Calculated properties

HSE06 hybrid DFT predicts that CuPO3 [I-4] has a calculated E_gap of 4.39 eV.

r2SCAN meta-GGA predicts that Al7Hf4Sc9C16 [#160] has a ρ_calc of 5.61 g/cm3, a formation energy ΔEcp relative to the most competing phases of 34 meV per atom, a cohesive energy (E_coh) of 6.47 eV/atom and a N(EF) of 0.11 per eV per atom.

r2SCAN meta-GGA gives Au4Ag [#87] an E_f of -0.04 eV/atom.

HSE06 hybrid DFT predicts that TaInSrBaO6 [#82] has a calculated E_gap of 5.90 eV.

r2SCAN+rVV10 predicts that the (0001) surface of ilmenite-type ZnGeO3 [R-3] (against: InP) has a semilocal ionisation potential IP = E_vac − EV of 6.74 eV and a depth of the conduction band minimum below the vacuum level in semilocal DFT of 3.57 eV.

r2SCAN meta-GGA gives Be63La4Si4 [#174] an atomic volume of 10.1 A^3/atom.

r2SCAN+rVV10 gives the (110) Au2MoNb2 surface [#139] a work function of 4.77 eV.

HSE06 hybrid DFT predicts that Ge7As6 [C2/m] has a calculated minimum direct energy gap of 1.65 eV and a calculated band gap with SOC of 1.59 eV.

DD-r2SCANH with spin-orbit coupling gives Sr5O4Te [#65] a calculated E_gap of 3.85 eV.

r2SCAN+rVV10 predicts that CuBa2P [#194] has an energy per unit area required to peel a layer from the bulk of 49.2 meV/Å² and an exfoliation energy excluding the vdW contribution of 39.2 meV/Å².

r2SCAN meta-GGA predicts that the (120) surface of TaCo5 [Pmmn] has a surface formation energy of 2.63 J m⁻².

r2SCAN meta-GGA gives SnAlF7 [#74] a K0 of 38 GPa.

r2SCAN+rVV10 predicts that CsTi2ZnBi5 [Cmmm] has an E_f of -0.27 eV/atom.

r2SCAN+rVV10 gives the (10-17) SnCaSeS surface [#160] a surface formation energy of 0.43 J m⁻².

Measurements on Mg2As2O7 (C2/m) find a highest zone-centre phonon of 1006 cm⁻¹ (powder, highest infrared absorption maximum). r2SCAN, harmonic gives thortveitite-type magnesium pyroarsenate a min. optical phonon freq. at Γ (DFT-r2SCAN, neg. if imag.) of -83 1/cm, a highest zone-centre mode frequency from r²SCAN, neglecting LO–TO splitting of 1006 1/cm, a lowest wavenumber of the cell-doubling phonons calculated with r2SCAN (negative if imaginary) of -74 1/cm, a r²SCAN minimum phonon frequency (negative if imaginary, otherwise set to 0) of -83 1/cm and a phonon cutoff frequency from r2SCAN of 1079 1/cm.

r2SCAN meta-GGA predicts that NbTaZnO6 [#60] has an E_f of -2.71 eV/atom.

r2SCAN meta-GGA gives Zn3Au3Rh2 [#51] an E_f of -0.28 eV/atom.

r2SCAN meta-GGA predicts that Cu5Na [#191] has a magnetization M of 0.00 μ_B/atom.

r2SCAN meta-GGA gives GaNi3B2 [#12] a calculated E_gap of 0.00 eV.

r2SCAN+rVV10 predicts that indium telluride chloride [#198] has a degree of flatness of the equilibrium particle shape of 1, a degree of elongation of the equilibrium particle shape of 1 and an energy of formation of a 5 nm nanocrystal of -0.767 eV/atom.

r2SCAN+rVV10 gives BaRuSn [P4/nmm] a K0 of 43 GPa.

HSE06 hybrid DFT predicts that LaSiCN [#24] has an E_f of -0.61 eV/atom.

a learned potential, harmonic, on a structure that the potential relaxed and DFT didn't gives Ba20CuW6ReO42 [R-3] a frequency of the softest zone-centre optic mode with a machine-learning interatomic potential (negative when imaginary) of -43 1/cm, a maximum phonon frequency at Γ from a machine-learned interatomic potential (no NAC) of 825 1/cm, a lowest vibrational wavenumber among modes that double the unit cell (machine-learned force field, negative when imaginary) of -43 1/cm, an imaginary soft-mode frequency from an ML potential (most negative value, 0 if none) of -43 1/cm and an upper limit of the phonon spectrum predicted by an ML potential of 827 1/cm.

HSE06 hybrid DFT predicts that GeVO4 [#63] has a calculated minimum direct energy gap of 3.39 eV, a ρ_calc of 4.58 g/cm3 and a formation energy ΔEcp relative to the most competing phases of 86 meV per atom.